Simulation summary

Formula  Symmetry  System  Theory  Average volume per atom [Å^3/atom]  observed
cubic SnCuGe  F4̄3m, #216  -  PET-OMat-S (machine-learned potential)  20.1  -
tetragonal Y₂RuAgC  P4/mmm, #123  -  r2SCAN  19.3  -
rhombohedral B₇P₂Bi₃Sb₂  R3m, #160  at 7.5 GPa  PBEsol  15.9  -
BaHfV2O8  P-3m1  +1% biaxial strain in the (10-10) plane  LDA  16.0  -
hexagonal Ru₅Ni  P6̄m2, #187  at 20 GPa  r2SCAN-L  12.6  -
LuRu2GeSi  Fmm2  -  PBEsol  16.4  -
TaNb2Mo2Rh  I4mm  at 4 GPa  PBEsol  15.9  -
tetragonal LaCo₂SnSi  I4mm, #107  -  HSE06  17.9  -
tetragonal In₂SbSe  P4/mmm, #123  -  PET-OMAD-S (machine-learned potential)  25.8  -
triclinic ScIn₂AuO₆  P1̄, #2  -  MACE-MPA-0 (machine-learned potential)  12.6  -
Al2Te2BrI  P1  -  PET-MAD-S 1.6+D3(BJ) (machine-learned potential)  35.4  -
CdPb3Sn2Se6  Pm  at 3 GPa  PET-OMat-S (machine-learned potential)  26.7  -
sinoite (disilicon dinitride oxide)  -  -1.5% uniaxial strain along [001]  r2SCAN  11.7  unstrained Si2N2O (Cmc21): volume = 11.81 Å³/atom (diffraction)
B-tantalum pentoxide  C2/c, #15  at 6 GPa  r2SCAN+rVV10+SOC  11.3  Ta2O5 (Pmmm) at ambient pressure: volume = 12.73 Å³/atom (diffraction)
rhombohedral CsLuSeTe  R3m, #160  -  PBEsol  33.4  -
tetragonal ZrV₃P₂  I4mm, #107  -  PET-OMat-S (machine-learned potential)  14.2  -
chalcopyrite zinc germanium phosphide  -  -  LDA  19.2  volume = 20.05 Å³/atom (diffraction)
Ca2PdCuP2  P-6m2  -  r2SCAN  19.2  -
tetragonal BaPdAlSi₂  I4̄m2, #119  -  r2SCAN  20.1  -
orthorhombic Au₃Al  Immm, #71  -  PBEsol  16.5  -
rhombohedral ordered Mg₀.₂₅Cd₀.₇₅S₀.₂₅Se₀.₇₅  R3m, #160  -  PET-OMat-S (machine-learned potential)  28.2  -
monoclinic InGa₂As₂Sb  Cm, #8  -  MACE-MPA-0 (machine-learned potential)  27.9  -
trigonal Zr₂SnS₅Se  P3m1, #156  at 3 GPa  r2SCAN+D3(BJ)  21.6  -
monoclinic Pb₂CdSnSe₄  P2/m, #10  -  rVV10  28.4  -
SrRu2As2  I4/mmm  -  TPSS  19.8  -
rhombohedral Cu₂ScAlO₄  R3̄m, #166  1 + 1 superlattice  PET-MAD-S 1.6 (machine-learned potential)  11.3  -
tetragonal Sn₅C₃Ge₂  I4̄m2, #119  -  HISS  19.9  -
tetragonal Ta₂CoRu₅  I4/mmm, #139  -  HSE06  13.9  -
Mg2C  Fm-3m  +2.25% biaxial strain in the (110) plane  PET-OMat-S (machine-learned potential)  14.1  -
hexagonal BaHOBr  P6₃mc, #186  -  AM05  23.6  -
BiAsTe  C2/m  at 1 GPa  PBEsol+D3(BJ)  28.0  -
hexagonal sodium arsenide  P6₃/mmc, #194  -  PET-OMAD-S (machine-learned potential)  24.9  volume = 25.17 Å³/atom (diffraction)